DFT results

| compound | space group | case | theory | remark | E_form [eV per atom] | experimental value |
|---|---|---|---|---|---|---|
| Ni4BSi | P4/mmm | - | DFT (r2SCAN) | - | -0.29 | - |
| Mg8Al | I4/mmm | - | DFT (r2SCAN) | - | 0.02 | - |
| HfAu5 | Cmmm | - | r2SCAN-L | doubtful: it includes the strain energy of another functional's geometry | -0.23 | - |
| Cd3STe2 | P3m1 | - | DFT (r2SCAN) | - | -0.60 | - |
| Cr4MoN3 | P63/mmc | - | MACE-MPA-0 (machine-learned potential) | - | -0.31 | - |
| RbAuCl4 | P21/c | - | PET-OMAD-S+D3(BJ) (machine-learned potential) | - | -1.03 | RbAuCl4 (C2/c): formation enthalpy -614 kJ/mol, or -1.06 eV/atom (isoperibol solution calorimetry) |
| ZnBiP | P3m1 | - | hybrid DFT (HSE06) | - | 0.14 | - |
| MgPb2Sn2Se5 | R3m | - | PET-OMAD-S (machine-learned potential) | - | -0.62 | - |
| ordered Zr0.75Ti0.25Sb | P-6m2 | P-6m2-type order, 50% pairs of dissimilar atoms | DFT (PBEsol) | - | -0.65 | - |
| Y4AlS3 | I4/mmm | - | DFT (r2SCAN) | - | -1.82 | - |
| Co3FePdNi3 | P4mm | - | hybrid DFT (HSE06) | doubtful: it includes the strain energy of another functional's geometry | -0.10 | - |
| ScLiIn2 | P4/mmm | - | DFT (r2SCAN) | - | -0.49 | - |
| Pb2H2Cl4 | P21/c | - | rev-vdW-DF2 | doubtful: it includes the strain energy of another functional's geometry | -0.63 | - |
| CoReS4 | Cmmm | - | LAK | doubtful: it includes the strain energy of another functional's geometry | -0.21 | - |
| Sb2TeO6 | Ccce | - | DFT-LDA | doubtful: it includes the strain energy of another functional's geometry | -1.30 | - |
| MgWN2 | P63/mmc | - | MACE-MPA-0 (machine-learned potential) | - | -0.75 | - |
| HfMoW2Si4 | Pmmm | - | hybrid DFT (HSE06) | - | 0.02 | - |
| Sr2Au4AgSn3 | P-4m2 | - | hybrid DFT (HSE06) | - | -0.52 | - |
| TiWIrCu | Pm | - | r2SCAN+rVV10 | doubtful: it includes the strain energy of another functional's geometry | -0.17 | - |
| CsRbOsO4 | I-4 | - | hybrid DFT (HSE06) | - | -1.28 | - |
| PtSSe | R3m | R3m-type order, 12% pairs of dissimilar atoms | r2SCAN-L | doubtful: it includes the strain energy of another functional's geometry | -0.40 | - |
| MgCdO2 | P4/mmm | - | hybrid DFT (HSE06) | doubtful: it includes the strain energy of another functional's geometry | -1.79 | - |
| VW4Ge3 | I4/mcm | - | OFR2 | doubtful: it includes the strain energy of another functional's geometry | 0.05 | - |
| AuAg2In4 | C2/m | - | PET-OMAD-S (machine-learned potential) | - | -0.11 | - |